Calculated properties

- rock salt scandium monoantimonide in Fm-3m, No. 225: PBE volume 25.5 Å^3/atom [experiment: volume = 24.87 Å³/atom (diffraction)]
- AgZr2 in Fmmm, No. 69: EAM (force field) (remark: doubtful: it relaxed to a cell whose proportions differ from the given one's by over 8%) volume 21.4 Å^3/atom [experiment: AgZr2 (I4/mmm): volume = 21.08 Å³/atom (diffraction)]
- MoNSiW in Pmm2, No. 25: revPBE volume 13.1 Å^3/atom
- cubic cesium triiodogermanate: PET-OMAD-S (machine-learned potential) volume 39.7 Å^3/atom [experiment: CsGeI3 (R3m): volume = 42.79 Å³/atom (293 K, diffraction)]
- PtIrGeSi in Pmn21: MACE-MPA-0 (machine-learned potential) volume 15.5 Å^3/atom
- Ba3ZrHf2O9 in P4/mmm: MACE-MPA-0 (machine-learned potential) volume 15.1 Å^3/atom
- NbSnS4 in P-6m2: PBE+D3(BJ) volume 20.0 Å^3/atom
- Hf3Mo3Sn2 in R32, No. 155: SevenNet-l3i5 (machine-learned potential) volume 18.9 Å^3/atom
- elemental bismuth-V: PET-MAD-S 1.6 (machine-learned potential) volume 31.0 Å^3/atom [experiment: Bi (R-3m): volume = 35.07 Å³/atom (78 K, diffraction)]
- body-centered cubic technetium: MACE-MPA-0 (machine-learned potential) volume 14.6 Å^3/atom [experiment: Tc (P63/mmc): volume = 14.30 Å³/atom (diffraction)]
- HfZr2TiO8 in C222, -3% uniaxial strain along [100]: r2SCAN volume 13.4 Å^3/atom
- zirconium disilicide (ZrSi2) in Fddd, No. 70: PBE volume 16.7 Å^3/atom [experiment: ZrSi2 (Cmcm): volume = 16.79 Å³/atom (diffraction)]
- rhombohedral KNbO3 in R3m: PBEsol volume 12.8 Å^3/atom [experiment: KNbO3 (P4mm): volume = 12.98 Å³/atom (diffraction)]
- lutetium orthoniobate (LuNbO4) in P-4m2, No. 115: PBEsol volume 11.1 Å^3/atom
- Al4Au4BaZr in P4mm, No. 99, at a pressure of 6 GPa: MACE-MPA-0 (machine-learned potential) volume 19.5 Å^3/atom
- Mg3SeTe2 in Imm2, No. 44, ε_biax = +1.5% in the (010) plane: CHGNet 0.3.0 (machine-learned potential) volume 32.1 Å^3/atom
- BGaN3Y in P3m1, No. 156: PET-OMAD-S (machine-learned potential) volume 11.5 Å^3/atom
- ordered Zr0.25Hf0.75O2 in C222, No. 21, ε_biax = -1% in the (010) plane: PBEsol volume 13.8 Å^3/atom
- moissanite-6H (carborundum), ε_biax = +1% in the (0001) plane: GFN1-xTB (tight binding) volume 11.5 Å^3/atom [experiment: unstrained SiC (6-layer polytype, P63mc): volume = 10.36 Å³/atom (diffraction)]
- Ba2O6SnTi in Pmm2, No. 25, ε_biax = +1% in the (010) plane: rigid-ion Morse (force field) (remark: doubtful) volume 13.6 Å^3/atom
- Cl6Cs4Pb in R-3c, No. 167: PW91 volume 39.8 Å^3/atom
- dibismuth tritelluride (Bi2Te3) in R-3m, No. 166, ε_biax = +1.6% in the (0001) plane: r²SCAN+D3(BJ)-ATM+SOC volume 35.4 Å^3/atom [experiment: unstrained Bi2Te3 (R-3m): volume = 33.87 Å³/atom (diffraction)]
- GeSi2 in P3m1, No. 156: GFN1-xTB (tight binding) volume 22.7 Å^3/atom
- ordered MoS0.75Se1.25 in P3m1, No. 156: rev-vdW-DF2 volume 19.9 Å^3/atom